{"formula": "wolframite-type NiMoO4", "sg": "P2/c", "case": "-0.8% uniaxial strain along [010]", "xc": "PBEsol+U", "magnetization M [μB/atom]": 0.33}
{"formula": "triclinic C₂H₇ClN₄O₄Se", "sg": "P1̄", "xc": "LDA", "remark": "doubtful", "conduction-band effective mass [mₑ]": 3.34}
{"formula": "cubic Ru₂FeAl", "sg": "Fm3̄m", "case": "(110) biaxial strain, ε = +0.8%", "xc": "r2SCAN", "remark": "not the ground state", "DOS near E_F (about ±0.2 eV) [states/eV per atom]": 0.710, "mean Fermi velocity ⟨v_F⟩ [10⁵ m/s]": 3.498, "spin polarization around the Fermi energy [%]": 60.46, "maximum site-projected spin moment [μB]": 3.060, "orbital part of the moment on the most strongly magnetic element [μB]": 0.064, "ΔE vs. the undeformed cell [meV per atom]": 2.473}
{"formula": "tetragonal EuRuAs", "sg": "P4/nmm", "xc": "rVV10+SOC", "magnetization M [μB/atom]": 2.41}
{"formula": "rhombohedral NbMo", "sg": "R3̄m", "xc": "r2SCAN", "DOS near E_F (about ±0.2 eV) [states/eV per atom]": 0.849, "mean Fermi velocity ⟨v_F⟩ [10⁵ m/s]": 6.148, "ΔE (vs. Imm2 phase) [meV per atom]": 375.7}
{"formula": "Ag2CdGeSe3Te", "sg": "Cm", "xc": "HSE06", "theoretical min. direct gap [eV]": 0.686}
{"formula": "orthorhombic CO₂", "sg": "Pnma", "case": "pressurized to 2 GPa", "experiment": "CO2 (solid, Pa-3) at ambient pressure: density = 1522 kg/m³ (213 K)", "xc": "HSE06+D3", "unit-cell edge length a [Å]": 8.728, "unit cell dimension b [Å]": 4.988, "c lattice constant [Å]": 3.568, "ρ [g cm⁻³]": 1.882, "avg. NN distance r_NN [Å]": 1.161, "distance from oxygen to the closest atom in its first coordination shell [Å]": 1.161}
{"formula": "C14H8S2", "sg": "P21/c", "experiment": "optical gap = 3.25 eV (powder, absorption edge in diffuse reflectance)", "xc": "HSE12", "theoretical E_g [eV]": 3.65}